Calculated properties

1. FeBr3 [R-3]: TASK (remark: not the ground state) largest spin moment on one atom 4.052 μB; vs measured: ordered moment 4.9 μB (single crystal, for Fe, 4.8 K, single-crystal neutron diffraction)
2. triclinic zinc pyroarsenate [P-1]: HSE06 onset of strong absorption (10 per μm) 5.626 eV, reflectance at 589 nm 8.346 %, refractive index at 589 nm 1.812, extinction coefficient at 589 nm 0.000, refractive index at 193 nm 2.154, extinction coefficient at 193 nm 0.300
3. monoclinic CdZn3SSe3 [Cm]: PET-OMat-S (machine-learned potential) formation energy -0.7 eV/atom
4. Ti2MoNi [P4/mmm]: MACE-MPA-0 (machine-learned potential) volume 15 Å³/atom
5. rhombohedral In4Al3NP6 [R3m]: PET-OMat-S (machine-learned potential) shear modulus (Hill average) 37.56 GPa, Young's modulus (Hill average) 96.07 GPa, elastic constant C11 126.8 GPa, elastic constant C12 46.42 GPa, elastic constant C13 39.58 GPa, elastic constant C33 147.9 GPa
6. triclinic C6H16O14 [P-1]: HSE06+D3 volume 7 Å³/atom; vs measured: volume 7.50 Å³/atom (295 K, diffraction)
7. orthorhombic BaPd2Cd [Pmmn]: SevenNet-l3i5 (machine-learned potential) lowest optical phonon at the zone centre (negative if imaginary) 41.25 cm⁻¹
8. orthorhombic InWN3 [Pmc21]: PBEsol median energy of the optical transitions 3.648 eV
9. orthorhombic PbCd2SnTe4 [Pmmm]: PBEsol formation energy -0.3 eV/atom
10. CIN [R3m]: AFQMC cohesive energy 4.044 eV/atom
11. tetragonal Cu2Ag [I4/mmm]: PBEsol volume 13 Å³/atom
12. trigonal MgCu7S5Se3 [P3m1], ε_biax = +1.5% in the (0001) plane: PBEsol volume 19 Å³/atom
13. MgZnO2 [I-42d], +0.75% biaxial strain in the (001) plane: LAK hole mass (harmonic mean over directions) 1.168 m_e
14. CsAgF3 [I4/mcm]: LDA (remark: doubtful: it includes the strain energy of another functional's geometry) formation energy -2.1 eV/atom
15. rhombohedral Mg2HgZnS4 [R3m]: PBEsol elastic constant C13 44.06 GPa, elastic constant C33 107.5 GPa, elastic constant C44 16.36 GPa, Poisson's ratio (Hill average) 0.359, longitudinal speed of sound in a polycrystal 4.637 km/s, transverse speed of sound in a polycrystal 2.175 km/s
16. monoclinic scandia: PBEsol hole mass (harmonic mean over directions) 1.234 m_e